Computed values

Compound & Symmetry & Case & Method & Remark & Electron affinity [eV] & experiment \\
\hline
zinc-blende InP & F-43m & (110) surface, 6.3 Å film & HSE06@PBE & - & 4.33 & electron affinity = 4.4 eV ((110) face, derived from the photoelectric threshold) \\
GaTe & - & neutral Ga-on-Te antisite in a sheet, 36-atom cell & HSEsol & doubtful: the step to a band edge, which was taken from another method's bands, may not hold here & 5.00 & - \\
InCu3O2(0001) slab & R-3m & 6.5 Å film & GGA-PBEsol & - & 3.88 & - \\
ordered CsCl0.2Br0.8(100) slab & I4/m & 16.9 Å film & GGA-PBE & - & 0.78 & - \\
Ga5AlN6(10-10) slab & P31m & 9.5 Å film & GGA-PBEsol & - & 3.93 & - \\
CdSe & - & thin film exposing the (10-10) face, about 15 Å thick & GGA-PBEsol & - & 4.67 & - \\
α-GeSe & - & nanosheet, 1 layer & LDA & - & 3.56 & GeSe (Pnma): electron affinity = 4.27 eV (ionisation energy less the band gap) \\
ordered AgBr0.5I0.5(100) slab & C2/m & 12.8 Å film & GGA-PBE & doubtful: the cells may differ in a second way, such as a distortion that only some of them made, so their differences needn't come from the stated change & 4.28 & - \\